Ba2Rh in P-3m1, (11-20) surface, 4.4 Å film | BEEF-vdW (remark: doubtful: it includes the strain energy of another functional's geometry) | E_surf 0.30 J/m²
tetragonal perovskite O3SnTi, Al replacing Sn (Al_{Sn}), doped with 25% aluminum | MVS | computed width of the largest electronic gap close to EF 1.271 eV | computed energy of the lowest unoccupied state relative to the highest occupied state 0.249 eV; vs expt.: undoped O3SnTi (R-3): band gap 1.82 eV (powder, diffuse reflectance)
As4CaCu8 (101) surface in I4/m, No. 87, 7.1 Å slab | LDA | density of states N(E) averaged over approximately EF ± 0.2 eV 0.453 states/eV per atom
Ni4Pd, (110) slab, slab thickness ca. 9 Å, Miller indices {100} in the underlying cubic lattice, Fe substitution at the outermost Pd positions | r²SCAN | net magnetic moment μ 0.86 μ_B/atom
Ag6CaGa4 in P-6m2, No. 187, Ge replacing Ga (Ge_{Ga}) (9-fold site), 1 out of 12 | PBEsol | substitution energy E_sub 0.37 eV
Pt4Ni5, (100) film, about 8 Å thick ({110} on the underlying cubic axes) | optPBE-vdW | work function Φ 5.07 eV
HfN7V3Zr3 in R3m, No. 160, Sn replacing vanadium (Sn_{V}) (site 1 of 3), doped with 16.7% tin | r²SCAN (remark: doubtful: a label or description may not fit the structure that was computed) | average bond length at the dopant site (6 nearest neighbors) 2.996 angstrom
Al3As6GaIn2 in P3m1, No. 156, neutral vacancy on the Al sublattice (V_{Al}) (site 1 of 3), periodic cell with 36 atoms | HSE06 (remark: doubtful) | net spin magnetic moment per cell 1 μ_B
HfPtS6Sn, Bi replacing Pt (Bi_{Pt}) in a sheet, 1 out of 4 | WC (remark: doubtful: it includes the strain energy of another functional's geometry) | substitution energy E_sub 1.27 eV
Sr2AlPbBi4 in Pmma | PBEsol | formation enthalpy -0.40 eV per atom
WP2 (tungsten diphosphide) in Cmc21, No. 36, Sc replacing W (Sc_{W}), 1 out of 12 | r²SCAN | substitution energy E_sub -0.93 eV
CuGa4InO8 in F-43m, No. 216, neutral vacancy on the Ga sublattice (V_{Ga}), periodic cell with 28 atoms | mBEEF | density of states N(E) averaged over approximately EF ± 0.4 eV 0.142 states/eV per atom | degree of spin polarisation around EF -82.90 % | net spin magnetic moment per cell 3 μ_B | largest single-site spin moment (m_max) 0.803 μ_B
Mg5Pt4Zn4 in P-1, No. 2 | PBEsol | density of states N(E) averaged over approximately EF ± 0.4 eV 0.294 states/eV per atom
Al5Ru6Ta in C2/m, No. 12, Au replacing Ru (Au_{Ru}) (next to 7 Al, 6 Ru and 1 Ta), 1 out of 18 | BEEF-vdW | density of states N(E) averaged over approximately EF ± 0.4 eV 0.553 states/eV per atom
AsFO in P21, No. 4, neutral H in an interstitial position (H_{i}), 36-atom cell, chemical potentials of the pure elements | r2SCAN+D3(BJ) (remark: doubtful: it includes the strain energy of another functional's geometry) | defect formation energy 1.05 eV
In3La3Pt2 (10-10) surface in P-62m, No. 189, 13.5 Å slab | HSE06 | computed bandgap 0.00 eV
pseudo-hollandite Cr5Se8Tl, neutral Tl self-interstitial (Tl_{i}), periodic cell with 28 atoms | CAM-B3LYP | computed energy of the lowest unoccupied state relative to the highest occupied state 1.595 eV | net spin magnetic moment per cell 31 μ_B | largest single-site spin moment (m_max) 3.293 μ_B
C4Ta3W in C2/m, No. 12 | rev-vdW-DF2 | density of states N(E) averaged over approximately EF ± 0.4 eV 0.354 states/eV per atom
Ag3ScZn2 (10-10) surface in P63/mmc, No. 194, 11.6 Å slab | r2SCAN+D3(BJ)-ATM | work function Φ 4.29 eV
Ba2Au5Ag5 in Pmmm, Cs substituting for Ba (next to 12 Ag and 6 Au), 1 in 4 | r²SCAN | density of states N(E) averaged over approximately EF ± 0.4 eV 0.347 states/eV per atom
La3In2Ga2 in C2/m, (001) surface, 7.8 Å film | BLYP (remark: doubtful: it includes the strain energy of another functional's geometry) | E_surf 0.59 J/m²
Rb3Mn2Br7 in I4/mmm, (100) surface, 7.9 Å film | LDA (remark: not the ground state) | ionization energy 3.91 eV
FeGa2Al6 in P-62m, (10-10) surface, 12.1 Å film | PBEsol | density of states N(E) averaged over approximately EF ± 0.2 eV 0.399 states/eV per atom | degree of spin polarisation around EF 1.62 % | largest single-site spin moment (m_max) 0.603 μ_B
Ca3AuAl3Ge2 in P31m, neutral Ge-on-Ca antisite, 27-atom cell, from the pure elements | PBEsol | defect formation energy 2.22 eV